First-principles data

1. hexagonal SnS [P63mc, hexagonal]: r2SCAN+rVV10+SOC volume per atom 26.2 Å³ per atom; vs experiment: SnS (Pnma): volume = 24.31 Å³/atom (diffraction)
2. Ag2Au2SnSb [P4mm]: HSE06 volume per atom 20.6 Å³ per atom
3. monoclinic PbSnRh10 [C2/m, monoclinic], +1% uniaxial strain along [100]: PET-OMat-S (machine-learned potential) volume per atom 15.3 Å³ per atom
4. rhombohedral SnNaP [R3m, rhombohedral]: PBEsol (remark: without LO-TO splitting) maximum zone-center phonon frequency (no LO-TO splitting) 308 cm^-1
5. 1T-PdSe2, at 15 GPa: HSE12s softest optical mode frequency at q = 0 (negative if unstable) 110.8 cm^-1
6. orthorhombic Ga6InAs5Sb2 [Imm2, orthorhombic], at 1.5 GPa: HSE06 calculated smallest valence-to-conduction band gap at the same k-point 0.686 eV
7. monoclinic PbCa2SrSe4 [P2/m, monoclinic]: r2SCAN me* 0.32 m₀
8. triclinic ordered TlInBr0.5Cl2.5 [P1, triclinic]: PBEsol relative permittivity εr (electronic contribution, averaged over directions) 4.469, mean long-wavelength refractive index 2.114
9. L12 InNi3: WC electronic DOS in a window of about ±0.2 eV centered on the Fermi energy 1.028 states/eV per atom, Fermi-surface average of vF 2.313 10⁵ m/s, spin polarisation near the Fermi level -47.40 %, maximum local spin moment 0.254 Bohr magnetons
10. tetragonal Sr2OTe [P4/nmm, tetragonal]: r2SCAN static εr 12.6
11. anti-ReO3 Cu3N: LDA volume per atom 13.0 Å³ per atom; vs experiment: volume = 13.87 Å³/atom (diffraction)
12. cubic TiMgF6 [Fm-3m, cubic]: PBEsol (remark: without LO-TO splitting) maximum zone-center phonon frequency (no LO-TO splitting) 665 cm^-1